Calculated properties

With r2SCAN, we obtain for the (111) surface of Fe13Co3 (Pm-3m) a surface energy of 2.8 J/m².
With r²SCAN+rVV10, we obtain for BiCu3Se4 (I-42m) a bulk modulus of 67 GPa.
With r2SCAN, we obtain for La2SiO5 (P21/c) an electronic permittivity of 3.63, a lowest optical vibration at Γ of 83 cm⁻¹ and a highest vibration at Γ, with the longitudinal shift of 1024 cm⁻¹.
With phonons alone in PBEsol, with the spins held in order, at 300 K, we obtain for VMn2B4 (Immm) a phonon-limited mean free path of electrons at 300 K of 8.3 nm and a phonon-limited resistivity at 300 K of 16.25 μΩ cm.
Calculations on the (001) surface of NaNi2H3S2O10 (C2/m) with r²SCAN+U (remark: may be polar) yield a surface energy of 1.8 J/m².
Calculations on orthorhombic Sc-Ni-Al compound Sc$_{12}$Ni$_5$Al (#71) with r2SCAN yield a magnetic moment of 0.0 μB per atom.
Calculations on orthorhombic U$_3$O$_7$F (#38) with r²SCAN+U yield a largest atomic moment of 0.89 μB, a magnetisation of 0.00 T and a lead of parallel spins over the best other order of -12 meV per magnetic atom.
Calculations on hexagonal gallium zirconium nitride GaZr$_3$N$_2$ (#194) with phonons alone in r²SCAN, at 300 K yield a mean free path of electrons at 300 K in r2SCAN, with any correction for spin-orbit coupling of 3.3 nm and a phonon-limited resistivity at 300 K of 67.67 μΩ cm.
Calculations on monoclinic Bi$_2$ScSe$_4$Cl (#12) with r²SCAN's bands fitted to HSE06's (with spin-orbit coupling) yield a band gap of the bands used, in HSE06 with spin-orbit coupling of 1.32 eV.
With HSE06, we obtain for rhombohedral Ti$_5$Al$_2$CN$_2$ (#166) a calculated band gap of 0.0 eV.
Calculations on orthorhombic CuPdSbS$_3$ (#19) (carriers: holes, per-atom: 0.1) with PBEsol yield a superconducting temperature with 0.1 holes per atom of 1.2 K, a superconducting temperature by anisotropic theory with 0.1 holes per atom of 1.3 K, an electron-phonon coupling λ with 0.1 holes per atom of 0.48 and a logarithmic mean energy of the phonons that couple with 0.1 holes per atom of 11.5 meV.
Calculations on rhombohedral MgAl$_2$Se$_2$S$_2$ (#166) with r²SCAN+rVV10, averaged at 300 K yield a mean hole mass of 2.82 mₑ.
Calculations on orthorhombic calcium titanium oxide Ca$_3$Ti$_2$O$_7$ (#36) with r²SCANh yield a calculated band gap of 3.8 eV. In the lab, it shows a band gap of 3.94 eV (single crystal, 300 K, optical absorption).
With DD-r²SCANH with spin-orbit coupling, we obtain for PbCrO4 (P21/c) a calculated band gap of 3.4 eV. In experiments on it, the band gap is 2.3 eV (monazite, monoclinic P21/n, optical absorption).
Calculations on tetragonal barium platinum germanide BaPtGe$_3$ (#107) with isotropic Eliashberg theory in r²SCAN yield a superconducting temperature by isotropic Eliashberg theory of 0.3 K.
With the Boltzmann equation for a metal (r²SCAN, scaled by Ziman's formula, with PBEsol's spin-orbit correction), we obtain for rock-salt SnAs (#225) a phonon-limited resistivity at 77 K by Ziman's formula in r2SCAN, with any correction for spin-orbit coupling of 1.74 μΩ cm.
With r2SCAN, we obtain for monoclinic palladium gold germanide Pd$_8$Au$_2$Ge (#12) a density of 12.90 g/cm³, an energy above competing phases of 24 meV/atom, a cohesive energy of 4.13 eV/atom and a states at Fermi level of 0.60 per eV per atom.
Calculations on Ag2TiO3 (C2/c) with HSE06 with spin-orbit coupling where it matters, at 300 K yield a density-of-states mass of the holes in HSE06 of 4.75 mₑ.
With HSE06, with a core hole and no reference, we obtain for orthorhombic cesium cerium oxide Cs$_2$CeO$_3$ (#36) a mean O 1s binding energy with a core hole in HSE06 of 525.78 eV.
Calculations on cubic PtIn$_6$Ge$_2$O$_9$ (#225) with r²SCAN+rVV10 yield a density of 7.64 g/cm³, an energy above competing phases of -25 meV/atom and a cohesive energy of 4.77 eV/atom.
Calculations on the (111) surface of monoclinic yttrium vanadium oxide YV$_3$O$_9$ (#11) with r2SCAN yield a surface energy of 0.4 J/m².
Calculations on PbBrF (P4/nmm) with r2SCAN yield a density of 7.52 g/cm³, an energy above competing phases of -34 meV/atom and a cohesive energy of 3.54 eV/atom.
With r2SCAN, we obtain for tetragonal Mn-Ga-Sn compound MnGaSn (#139) a bulk modulus of 67 GPa.
With r2SCAN, we obtain for rock-salt TiN (#225) (spin-orbit: if heavy) a phonon-limited resistivity at 300 K along the best direction of 16.48 μΩ cm, a ratio of the highest to the lowest resistivity by direction of 1.00, a phonon-limited resistivity at 77 K by Ziman's formula in r2SCAN, with any correction for spin-orbit coupling of 1.19 μΩ cm, a rise of the phonon-limited resistivity with temperature at 300 K in r2SCAN, with any correction for spin-orbit coupling of 0.435 % per K, a Drude lifetime of the electrons at 300 K in r2SCAN, with any correction for spin-orbit coupling of 4.8 fs and a plasma energy in r2SCAN, with any correction for spin-orbit coupling of 7.86 eV.
Calculations on tetragonal BeGeAs$_2$ (#122) with MPB, on r²SCAN+rVV10 with the gap of HSE06 yield a least pitch of two waveguides at 1550 nm of 1057 nm.
With r2SCAN, we obtain for monoclinic SiTeS (#14) a shear modulus of 5 GPa and a Young's modulus of 12 GPa.
With r²SCAN+U+rVV10, we obtain for trigonal hafnium vanadium chloride HfVCl$_6$ (#163) a formation energy of -1.9 eV per atom.
Calculations on tetragonal MnGa$_2$O$_2$F$_4$ (#136) with HSE06 yield a calculated band gap of 2.5 eV.
Calculations on CoAsS (P213) with a photodiode's simulation (drift-diffusion, with HSE06's gap and AMSET on r²SCAN's bands) (remark: for evenly absorbed light, since the calculation absorbs none) yield a photodiode bandwidth of 2.32 GHz and a saturation current density of 700.0 A/cm².
With r2SCAN, we obtain for monoclinic AgIn(SeO$_4$)$_2$ (#12) a bulk modulus of 40 GPa.
With r2SCAN, we obtain for tetragonal calcium copper phosphide CaCu$_4$P$_3$ (#123) a calculated band gap of 0.0 eV.
Calculations on rhombohedral Y-Rh-In compound Y$_2$Rh$_3$In (#166) with r2SCAN yield a volume of 19 Å³ per atom.